- zinc blende AlN with Zn on 25% of the cation sites and Ti on 25% of the cation sites, stress-free, one quasi-random Al24Zn12Ti12N48 cell: DFT-r2SCAN (remark: not checked against measurements) lattice constant a 4.479 Å
- SrPdTl2 (Cmcm), setting with a shortest and b longest: DFT-r2SCAN lattice constant a 4.460 Å, lattice constant b 11.203 Å, lattice constant c 8.282 Å [experiment: a = 4.496, b = 11.008, c = 8.148 Å (273 K, diffraction, on the paper's own axes)]
- wurtzite GaN with Sr on 4.17% of the cation sites and Si on 4.17% of the cation sites, stress-free, one quasi-random Ga44Sr2Si2N48 cell: DFT-HSE06 (remark: not checked against measurements) lattice constant a 3.204 Å, lattice constant c 5.208 Å
- rs-Al0.75Sc0.25N with 4.17 cation% Lu, cell and ions relaxed to zero stress, single Al34Sc12Lu2N48 SQS cell: DFT (LDA) (remark: not checked against measurements) lattice constant a 4.172 Å
- wurtzite-structure GaN with 33.3% of its cation sites occupied by In, film orientation (0001), +1% biaxial strain, Ga32In16N48 simulation cell, one quasi-random structure: DFT-r2SCAN (remark: not checked against measurements) lattice constant a 3.337 Å, lattice constant c 5.329 Å
- polar o-ZrO2 with 3.12% of the cations replaced by Pb and 1.56% of the O sites left vacant as compensation, cell and ions relaxed to zero stress, single Zr31PbO63 SQS cell: DFT-PBEsol (remark: not checked against measurements) lattice constant a 5.272 Å, lattice constant b 5.047 Å, lattice constant c 5.089 Å
- layered hexagonal phase of Zn0.67Mg0.33O with a strontium cation fraction of 8.33%, constrained to stay flat, cell and ions relaxed to zero stress, single Zn28Mg16Sr4O48 SQS cell: r²SCAN+rVV10 (remark: not checked against measurements) lattice constant a 3.503 Å, lattice constant c 4.425 Å
- rs-GaN with 41.7 cation% Sc, cell and ions relaxed to zero stress, single Ga28Sc20N48 SQS cell: DFT (LDA) lattice constant a 4.299 Å
- Li and Ta co-doped wurtzite GaN (12.5% and 12.5% of cation sites, respectively), cell and ions relaxed to zero stress, single Ga36Li6Ta6N48 SQS cell: DFT (LDA) (remark: not checked against measurements) lattice constant a 3.222 Å, lattice constant c 5.042 Å
- PtTe (R-3m): DFT-r2SCAN (remark: without dispersion, so weakly bound layers or chains may lie too far apart) lattice constant a (hexagonal axes) 3.977 Å, lattice constant c (hexagonal axes) 20.724 Å
- Sn-doped polar orthorhombic ZrO2 (Pca2₁) with Sn on 18.8% of cation sites, cell and ions relaxed to zero stress, single Zr26Sn6O64 SQS cell: DFT-HSE06 (remark: not checked against measurements) lattice constant a 5.358 Å, lattice constant b 5.037 Å, lattice constant c 5.102 Å
- GaN with dual cation substitution by Zn (16.7%) and Hf (16.7%) in the layered-hexagonal (h-BN-type) phase, layers held planar, cell and ions relaxed to zero stress, single Ga32Zn8Hf8N48 SQS cell: DFT (LDA) (remark: not checked against measurements) lattice constant a 3.364 Å, lattice constant c 4.637 Å
- LuSi (Cmcm), unit cell chosen so that c < a < b: DFT-PBEsol lattice constant a 4.096 Å, lattice constant b 10.157 Å, lattice constant c 3.721 Å [experiment: a = 4.15, c = 3.75 Å (on the paper's own axes)]
- HfCuSi2 (P4/nmm): DFT-r2SCAN lattice constant a 3.665 Å, lattice constant c 8.963 Å [experiment: a = 3.732, c = 8.99 Å (AsCuSiZr type, X-ray diffraction)]
- perovskite phase of AgNbO3, stress-free P21/c crystal, a ≤ b ≤ c along the pseudocubic cell edges: r²SCAN+rVV10 lattice constant a 3.911 Å, lattice constant b 3.911 Å, lattice constant c 3.958 Å, volume per formula unit 60.52 Å³
- wurtzite AlN with Y on 8.33% of the cation sites, with the dopants confined to every second basal plane, stress-free, Al44Y4N48 cell: DFT-r2SCAN (remark: not checked against measurements) lattice constant a 3.168 Å, lattice constant c 5.035 Å
- zinc blende ZnO, no applied stress or strain: DFT-r2SCAN lattice constant a 4.553 Å
- layered hexagonal phase of Al0.67Sc0.33N with a gallium cation fraction of 8.33%, constrained to stay flat, in-plane lattice fixed to that of wurtzite (0001) at 0% biaxial strain, one Al28Sc16Ga4N48 special quasirandom structure: r²SCAN+rVV10 (remark: not checked against measurements) lattice constant a 3.266 Å, lattice constant c 4.524 Å
- perovskite SrHfO3 with 1 Hf vacancy and 2 O vacancies in 8 formula units, lowest arrangement found, stress-free, space group P1, pseudocubic axes a ≤ b ≤ c: DFT-PBEsol (remark: not checked against measurements) lattice constant a 4.052 Å, lattice constant b 4.052 Å, lattice constant c 4.117 Å, volume per formula unit 67.58 Å³, mean bond angle at the anions that join octahedra 157.3 degrees, largest deviation of a cell angle from 90° 1.2 degrees
- perovskite SrTiO3 with 1 La for Sr and 1 Al for Ti in 4 formula units, lowest arrangement found, (111) film at -2% biaxial strain, space group P1, pseudocubic axes a ≤ b ≤ c: r²SCAN+rVV10 (remark: not checked against measurements; for one orientation of the dopants) lattice constant a 3.819 Å, lattice constant b 3.823 Å, lattice constant c 3.850 Å, volume per formula unit 56.16 Å³, mean bond angle at the anions that join octahedra 170.3 degrees, largest deviation of a cell angle from 90° 1.4 degrees
- face-centered cubic Tl: DFT-PBEsol (remark: the lattice has imaginary phonons at 295 K in one or more functionals) lattice constant a 4.839 Å
- wurtzite-structure AlN with 8.33% of its cation sites occupied by Y, cell and ions relaxed to zero stress, single Al44Y4N48 SQS cell: DFT (LDA) (remark: not checked against measurements) lattice constant a 3.149 Å, lattice constant c 4.984 Å
- polar orthorhombic HfO2 whose cation sites are 12.5% Y and 6.25% Ge, with 3.12% of the O sites vacant to compensate, cell and ions relaxed to zero stress, single Hf26Y4Ge2O62 SQS cell: DFT-PBEsol (remark: not checked against measurements) lattice constant a 5.226 Å, lattice constant b 5.063 Å, lattice constant c 5.091 Å
- TiO2 in the rutile structure with Al on 2 of the Ti sites and 1 O site left vacant in 8 formula units, (110) epilayer, -2% biaxial strain, most stable atomic arrangement identified, sp. gr. Cm, ideal rutile crystal axes chosen so that a ≤ b: DFT (LDA) (remark: not checked against measurements) lattice constant a 4.496 Å, lattice constant b 4.496 Å, lattice constant c 2.869 Å, volume per formula unit 28.93 Å³, largest deviation of a cell angle from 90° 3.7 degrees
- CaPt5 (P6/mmm): DFT-r2SCAN lattice constant a 5.351 Å, lattice constant c 4.388 Å [experiment: a = 5.322, c = 4.368 Å (Cu5Ca type)]
- perovskite SrTiO3, (110) film clamped to the lattice of SrRuO3, space group Cc, pseudocubic axes a ≤ b: DFT (LDA) (remark: not checked against measurements) lattice constant a 3.853 Å, lattice constant b 3.853 Å, lattice constant c 3.864 Å, volume per formula unit 57.37 Å³, mean bond angle at the anions that join octahedra 170.7 degrees, largest deviation of a cell angle from 90° 0.3 degrees
- layered hexagonal phase of AlN with an yttrium cation fraction of 16.7%, constrained to stay flat, in-plane lattice fixed to that of wurtzite (0001) at -2% biaxial strain, one Al40Y8N48 special quasirandom structure: DFT-PBEsol (remark: not checked against measurements) lattice constant a 3.166 Å, lattice constant c 4.812 Å
- Li and In co-doped wurtzite ZnO (4.17% and 4.17% of cation sites, respectively), cell and ions relaxed to zero stress, single Zn44Li2In2O48 SQS cell: DFT-PBEsol (remark: not checked against measurements) lattice constant a 3.240 Å, lattice constant c 5.215 Å
- polar orthorhombic Hf0.5Zr0.5O2 whose cation sites are 3.12% La and 3.12% Sc, with 1.56% of the O sites vacant to compensate, cell and ions relaxed to zero stress, single Hf15Zr15LaScO63 SQS cell: DFT-r2SCAN (remark: not checked against measurements) lattice constant a 5.274 Å, lattice constant b 5.058 Å, lattice constant c 5.101 Å
- polar o-HfO2 with 6.25% of the cations replaced by Sr and 3.12% of the O sites left vacant as compensation, film orientation (111), -2% biaxial strain, Hf30Sr2O62 simulation cell, one quasi-random structure: DFT-r2SCAN (remark: not checked against measurements) lattice constant a 5.234 Å, lattice constant b 5.008 Å, lattice constant c 5.090 Å
- polar orthorhombic (Pca21) ZrO2 with Y on 6.25% of the cation sites, compensating vacancies on 1.56% of the O sites and uncompensated vacancies on 1.56% of the O sites, stress-free, one quasi-random Zr30Y2O62 cell: DFT (LDA) (remark: not checked against measurements) lattice constant a 5.215 Å, lattice constant b 5.028 Å, lattice constant c 5.053 Å
- perovskite SrTiO3 with 2 Ta for Ti and 1 Sr vacancy in 8 formula units, lowest arrangement found, stress-free, space group P2, pseudocubic axes a ≤ b ≤ c: DFT-PBEsol (remark: not checked against measurements) lattice constant a 3.884 Å, lattice constant b 3.891 Å, lattice constant c 3.949 Å, volume per formula unit 59.67 Å³, mean bond angle at the anions that join octahedra 169.3 degrees, largest deviation of a cell angle from 90° 0.1 degrees